First-principles data

SnCu (P4/nmm) by PET-OMat-S (machine-learned potential) (remark: without LO-TO splitting) → highest optical phonon frequency at Γ 168 1/cm
NiAs-type CrSb (P63/mmc), +2.4% biaxial strain in the (10-10) plane by PET-OMat-S (machine-learned potential) → E(ε) − E(0) 8.753 meV atom⁻¹, average of the two in-plane principal stresses (tension taken as positive) 2.805 GPa
ordered Hg0.25Zn0.75Te (P3m1, no. 156) by PBE → mean atomic volume 31.7 Å3/atom
copper(I) sulfide (Cu2S) (R-3m, no. 166) by PBEsol → softest optical mode frequency at q = 0 (negative if unstable) -45.47 1/cm
cubic BaTiO3 (Pm-3m) by r2SCAN → mean atomic volume 12.7 Å3/atom; vs lab value: volume 12.86 Å³/atom (diffraction)
ordered Ge0.25Sn0.75O2 (C2/m, no. 12) by r2SCAN → directionally averaged hole effective mass (harmonic mean) 1.452 m_e, VRH shear modulus G 107.1 GPa, E_Hill 275.5 GPa, νH 0.286, polycrystalline longitudinal elastic wave velocity vl 7.256 km/s
Sn2GeSiO8 (I-4, no. 82), (100) in-plane biaxial strain of -0.75% by PBEsol (remark: doubtful) → directionally averaged hole effective mass (harmonic mean) 8.890 m_e
TaAlN (P4/nmm, no. 129) by optB88-vdW → near-Fermi-level density of states (DOS, window half-width ≈ 0.2 eV) 0.384 states/eV per atom
HfTaC2 (P2/m, no. 10), P2/m-type ordering by SCAN → near-Fermi-level density of states (DOS, window half-width ≈ 0.4 eV) 0.241 states/eV per atom
vanadium(III) bromide (VBr3), 2D sheet, biaxial strain ε∥ = +1% by MACE-MPA-0 (machine-learned potential) → E(ε) − E(0) 0.964 meV atom⁻¹, mean normal membrane stress (tension positive) 0.320 N/m
Eu3Ni4Ga4 (I-43m, no. 217) by PBE+U → mean atomic volume 19.4 Å3/atom; vs lab value: volume 19.21 Å³/atom (diffraction)
SiSe2 (I-42d), on the lattice of GeSe2 by PBE → θD from the mean sound velocity 200.6 K
ordered Sn0.5Si0.5O2 (C2, no. 5), under uniaxial strain of +0.8% in the [010] direction by LDA → me* 0.72 m_e
3R-tungsten diselenide by rVV10 → softest optical mode frequency at q = 0 (negative if unstable) 164.0 1/cm
NiAuMg2 (P4/mmm), +1% biaxial strain in the (110) plane, other dimensions held by revPBE → near-Fermi-level density of states (DOS, window half-width ≈ 0.2 eV) 0.461 states/eV per atom, mean carrier speed at the Fermi energy 6.572 10⁵ m/s
ScBiO2Te (I4mm) by r²SCAN0 → computed min. direct gap 3.356 eV